Calculated properties

Al₃In₂P₄As in R3m by GFN1-xTB (tight binding) → elastic constant C44 21.74 GPa, Poisson's ratio (Hill average) 0.323, Vickers hardness (empirical estimate) 4.048 GPa, longitudinal speed of sound in a polycrystal 5.322 km/s, transverse speed of sound in a polycrystal 2.721 km/s, elastic Debye temperature 317.5 K
Zn₆Hg₂S₇Se in P3m1, biaxial ε∥ = -1%, (112̄0) plane by GGA-PBE → electron effective mass 0.12 m_e
CuCd₂O₃ in Immm, biaxial ε∥ = +0.5%, (100) plane by GGA-PBEsol → density of states within about 0.2 eV of the Fermi level 0.141 states/eV per atom, energy relative to the unstrained cell 0.597 meV/atom, mean in-plane stress, positive in tension 1.785 GPa
PbNi₄CaSi₂ in P6̄m2 by GGA-PBE (remark: doubtful: it includes the strain energy of another functional's geometry) → formation energy -0.33 eV/atom
TaNbAsP in Imm2, -1.2% biaxial strain in the (010) plane by PET-OMAD-S (machine-learned potential) → energy relative to the unstrained cell 3.687 meV/atom, mean in-plane stress, positive in tension -2.994 GPa
AuBr (gold monobromide), nanosheet by GGA-PBE → theoretical smallest direct gap 0.339 eV
Mg3ZnO4 in Imm2, +1% uniaxial strain along [100] by GGA-PBEsol → volume 11.3 Å³/atom
Co2TlS2 in I4/mmm by GGA-PBEsol → density of states within about 0.2 eV of the Fermi level 0.646 states/eV per atom, spin polarisation near the Fermi level 26.33 %, largest spin moment on one atom 0.751 μB [measured: ordered moment 0.82 μB (for Co, saturated moment per Co)]
Al₂YLaO₆ in P4/mmm by GGA-PBEsol (remark: doubtful) → hole mass (harmonic mean over directions) 0.829 m_e
ordered In₀.₇₅Ga₀.₂₅Se in P3m1, +1.5% [11̄00] uniaxial strain, lateral dimensions fixed by PBE+D3(BJ) → energy relative to the unstrained cell 1.223 meV/atom, uniaxial stress, positive in tension 0.975 GPa
ordered ZnSe₀.₂₅Te₀.₇₅ in P3m1 by GGA-PBE → electron effective mass 0.09 m_e
Bi₂Te₃ (bismuth(III) telluride) in R3̄m, +2% biaxial strain in (0001), no Poisson relaxation by PBE+D3(BJ) → mean distance to the nearest neighbour 3.125 Å, shortest distance from Te to its first shell of neighbours 3.090 Å, longest distance from Te to its first shell of neighbours 3.267 Å